Formula	Symmetry	System	observed	Functional	Theoretical minimum vertical band gap [eV]
zinc-blende InP	F-43m	-	band gap = 1.34 eV (298 K)	PBE0	1.730
Hf3S4Se2	P3m1	-	-	PBE+D3(BJ)	1.324
Sr2ZrTiO6	P4mm	-	-	HSE06 hybrid DFT	3.896
ScBN2	R3m	-	-	WC	2.569
InGaO3	R3c	-	InGaO3 (β-Ga2O3 type, C2/m): band gap = 3.3 eV (approximate)	SCAN	2.351
sinoite (Si2N2O)	-	+2% uniaxial strain along [100]	-	DFT (PBEsol)	4.673
I2O5	P21/c	-	-	SCAN	3.112
cubic Si3N4	-	-2.4% biaxial strain in the (001) plane	unstrained Si3N4 (Fd-3m): band gap = 4.85 eV (powder, soft X-ray emission and absorption)	DFT (PBEsol)	3.184
AlBP2	P-4m2	-	-	HSE06+D3(BJ)	1.517
MgZnF4	Cmmm	-2.25% biaxial strain in the (001) plane	-	HSE06@PBE	7.895
ZnAl2P2I2	C2	-	-	PW91	1.590
Sb2OTe2	-	2D slab, +0.75% biaxial strain in its plane	-	HSE06@PBE	1.683